Calculated properties

ScNbAl2Sb2 (F222, no. 22) by LDA → theoretical electronic band gap 0.00 eV
InGaAl2N4 (Pm, no. 6) by LDA → theoretical electronic band gap 1.61 eV
(010)-oriented InGaAlN3 surface (Cm, no. 8), 8.1 Å thick by HSE06@PBE → theoretical electronic band gap 2.26 eV
(100)-oriented TiGeO4 surface (Pmn2_1, no. 31), 7.3 Å thick by PBE → theoretical electronic band gap 1.68 eV
GaAlO3 (Pmn21) by HSEsol → theoretical electronic band gap 4.24 eV [experiment: GaAlO3 (alloy, R-3c): band gap 6.45 eV (film, XPS energy-loss onset)]
fluorite-type MgF2 (Fm-3m) by HSE06@PBE → theoretical electronic band gap 8.56 eV [experiment: MgF2 (P42/mnm): band gap 12.0 eV]
Ga2Al2P3Cl3, (100) film, about 10 Å thick (on the ordered crystal's own axes), with Sb for the outermost P by LAK → theoretical electronic band gap 1.77 eV
(010)-oriented CdHgZnS3 surface (Imm2, no. 44), 4.0 Å thick by PBE0@PBE → theoretical electronic band gap 3.46 eV
Ge2Sb2Te5 (Cm) by HSEsol → theoretical electronic band gap 0.00 eV [experiment: Ge2Sb2Te5 (amorphous): optical gap 0.7 eV (optical absorption)]
6R-calcium disilicide (R-3m, no. 166) by PBE+D3(BJ) → theoretical electronic band gap 0.00 eV [experiment: band gap 0 eV (6-layer polytype, metallic, no gap)]
(010)-oriented MgHf2O5 surface (Cmcm, no. 63), 10.4 Å thick by PBE → theoretical electronic band gap 3.56 eV
SnGe2Te3 (Cm, no. 8) by HSE06@PBE → theoretical electronic band gap 0.51 eV
HfTiZrSe4Te2 (Cm) by PBE+D3(BJ) → theoretical electronic band gap 0.00 eV
ZnCd4S4Se (Cm) by HSE06@PBE → theoretical electronic band gap 1.83 eV
(0001)-oriented C40 chromium disilicide surface, 4.2 Å thick by HSE06 (remark: doubtful) → theoretical electronic band gap 0.00 eV [experiment: bulk CrSi2 (C40, P6222): band gap 0.35 eV (thermal gap, resistivity and Hall effect)]
Ga4P3As (Cm, no. 8) by HSE06@PBE → theoretical electronic band gap 2.16 eV [experiment: GaP0.75As0.25 (alloy, F-43m): band gap 2.12 eV (300 K, indirect, single-crystal epitaxial film, optical measurement)]
bismuth oxyselenide (I4/mmm, no. 139) by LDA → theoretical electronic band gap 0.31 eV
BiSbI6 (R-3, no. 148) by HSE06 → theoretical electronic band gap 2.71 eV
Rb2SnBr3Cl3 (Fmm2, no. 42) by PBE → theoretical electronic band gap 1.68 eV [experiment: Rb2SnBr3Cl3 (alloy, Fm-3m): optical gap 3.14 eV (diffuse reflectance)]
(001)-oriented CrGeTe2 surface (Pnnm, no. 58), 6.1 Å thick by PBEsol → theoretical electronic band gap 0.00 eV
AlBN2, (010)-cut slab, roughly 10 angstroms thick, using the ordered phase's crystallographic axes, outermost aluminum atoms replaced by indium by r2SCAN → theoretical electronic band gap 0.00 eV
CrCoCu (Imm2, no. 44) by optB88-vdW → theoretical electronic band gap 0.00 eV
sodium hexafluoroarsenate(V), (001)-cut slab, ca. 8 Å thick, in the ordered crystal's own setting by HSE06 → theoretical electronic band gap 7.72 eV
CoPtGe2 (Pmn21), (100) surface, 5.4 Å film by r2SCAN+rVV10 → theoretical electronic band gap 0.00 eV
(100)-oriented RuAl2 surface (I4/mmm, no. 139), 12.5 Å thick by HSE06 → theoretical electronic band gap 0.00 eV [experiment: bulk RuAl2 (Fddd): band gap 0.3 eV (polycrystal, 95% dense, Arrhenius fit of resistivity above 500 K)]
(001)-oriented ε-iron monosilicide surface, 4.4 Å thick by optB86b-vdW (remark: doubtful) → theoretical electronic band gap 0.00 eV [experiment: bulk FeSi (ε, B20, P213): band gap 0.06 eV]
WRuO4 (Cmmm), (010) surface, 10.2 Å film by PBE → theoretical electronic band gap 0.00 eV
Ag10P2S8I3Cl (Cm, no. 8) by r2SCAN → theoretical electronic band gap 1.50 eV
CdZnSnO4 (Pmc21) by HSEsol → theoretical electronic band gap 1.95 eV
Co2NiSi6 (Immm) by r2SCAN → theoretical electronic band gap 0.00 eV
BaCdPF (P4/nmm), (100) surface, 6.6 Å film by HSE06 → theoretical electronic band gap 1.47 eV
Sr3Cd2InAl6Sb3 (P31m) by PBE+rVV10L → theoretical electronic band gap 0.00 eV